Simulation summary

[PET-OMat-S (machine-learned potential)] Cs2AgGaCl6 (P4/mmm), external pressure of 2 GPa: volume = 26.9 Å³ per atom
[MACE-MPA-0 (machine-learned potential)] Co3ZnN (Pm-3m): volume = 10.4 Å³ per atom
[SevenNet-l3i5 (machine-learned potential)] Au2CuIn3 (P-3m1): volume = 22.0 Å³ per atom
[PBEsol] Ta2MoVC4 (C2/m): volume = 10.3 Å³ per atom
[r²SCAN+D3(BJ)] ordered W0.5Mo0.5SSe (Pm), (001) in-plane biaxial strain of -3%: volume = 18.3 Å³ per atom
[PBEsol] BaSnO2S (P4/mmm): volume = 17.8 Å³ per atom
[CHGNet 0.3.0 (machine-learned potential)] NaLaZn2Cd2P4 (Pm), under uniaxial strain of +1% in the [010] direction: volume = 21.9 Å³ per atom
[PET-OMat-S (machine-learned potential)] Nb3Ti2Ge3 (P63/mcm): volume = 16.4 Å³ per atom
[PBEsol] Pb2ZrSnO6 (Fm-3m), external pressure of 7.5 GPa: volume = 13.2 Å³ per atom
[MACE-MPA-0 (machine-learned potential)] lithium chloride (LiCl) (P6_3mc), (0001) in-plane biaxial strain of -2.4%: volume = 20.9 Å³ per atom; vs experimental value: unstrained LiCl (Fm-3m): volume 17.00 Å³/atom (diffraction)
[LDA] K2Zn3N2Te (P6/mmm): volume = 23.7 Å³ per atom
[PBEsol] Hf3NbO8 (Pm-3m): volume = 10.4 Å³ per atom